Simulation summary

Experimentally, InSe (P63/mmc) at ambient pressure has a highest zone-centre phonon of 227 cm⁻¹ (micro-Raman at room temperature). We ran MACE-MPA-0+D3(BJ) (machine-learned potential) on beta-indium(II) selenide in P63/mmc (at 2 GPa) (remark: without LO-TO splitting) and found that its highest zone-center phonon frequency is 232 cm-1. When InAlO3 in R3c is calculated with PBEsol (remark: without LO-TO splitting), the highest zone-center phonon frequency is 676 cm-1. Experimentally, unstrained GaP (zinc blende, F-43m) has a highest zone-centre phonon of 367.3 cm⁻¹ (300 K, Raman scattering). We ran PBEsol on 3C-gallium monophosphide (on the lattice of AlP) (remark: without LO-TO splitting) and found that its highest zone-center phonon frequency is 347 cm-1. When ordered Ta0.5Nb0.5P in Imm2 (+1% biaxial strain in the (010) plane, other dimensions held) is calculated with LDA (remark: without LO-TO splitting), the highest zone-center phonon frequency is 394 cm-1. When cubic tricesium antimonide in Fm-3m (+0.8% biaxial strain in the (110) plane) is calculated with PET-OMAD-S (machine-learned potential) (remark: without LO-TO splitting), the highest zone-center phonon frequency is 73 cm-1. We ran PBEsol on SrPbTi2O6 in P4/mmm (+1.5% biaxial strain in the (001) plane) (remark: without LO-TO splitting) and found that its highest zone-center phonon frequency is 745 cm-1. Experimentally, SrTiO3 (cubic perovskite, Pm-3m) has a highest zone-centre phonon of 544 cm⁻¹ (single crystal, 300 K, infrared ellipsometry). When strontium titanium oxide in P4mm is calculated with rigid-ion Morse (force field) (remark: doubtful; without LO-TO splitting), the highest zone-center phonon frequency is 689 cm-1. When Zn6InBi in R-3m is calculated with PET-MAD-S 1.6 (machine-learned potential) (remark: without LO-TO splitting), the highest zone-center phonon frequency is 206 cm-1.